Calculated properties

Crystal & Space group & Case & Functional & Remark & Magnetic moment per atom [μB per atom] & observed \\
\hline
Sn2Fe3 & R-3m & at a pressure of 1.5 GPa & mBEEF & - & 1.35 & Sn2Fe3 (R-3m) at ambient pressure: net moment = 1.18 μB/atom (roughly, at 5 K) \\
D03 trimanganese silicide & - & (001) biaxial strain, ε∥ = +1%, ε⊥ = 0 & LDA & - & 0.31 & - \\
Au5Co & C2/m & - & LDA & - & 0.29 & - \\
Pd4Co4Si3Ge & I4mm & on the lattice of Pd4Pt4Si3Ge & PBEsol & - & 0.06 & - \\
Ag2USi2 & P4/nmm & - & PBEsol+SOC & - & 0.41 & - \\
NiCo2Fe5 & P4/mmm & - & r2SCAN & - & 2.32 & - \\
FeY2C2 & C2/m & +3% equibiaxial strain in (001) & r2SCAN & - & 0.18 & - \\
TcMnF6 & Fm-3m & collinear AFM, moments changing sign from one (001) plane to the next & HSE06 & - & 0.00 & - \\
NiOF3 & C2/m & -2.4% strain applied along the [010] axis & rVV10 & - & 0.40 & - \\
CrTlF6 & R-3 & +1.5% equibiaxial strain in (0001) & HSE06 & - & 0.38 & - \\
Al2Co7 & P-3m1 & FM spin arrangement & LDA & - & 1.04 & - \\
Mn6S4SeTe & Cm & uniaxial [001] strain of +1.5%, laterally clamped & PBEsol & not the ground state & 2.33 & - \\
PdUSb2 & P4/nmm & - & LDA & not the ground state & 0.40 & - \\
Ni3FeB4 & Pmm2 & - & TM & - & 0.18 & - \\
Ag2MnSiS4 & I-42m & spins parallel & B3LYP & - & 0.62 & - \\
Au3Ni12Co & P4/mmm & lattice fixed to that of CoNi12Cu3 & PBEsol & - & 0.50 & - \\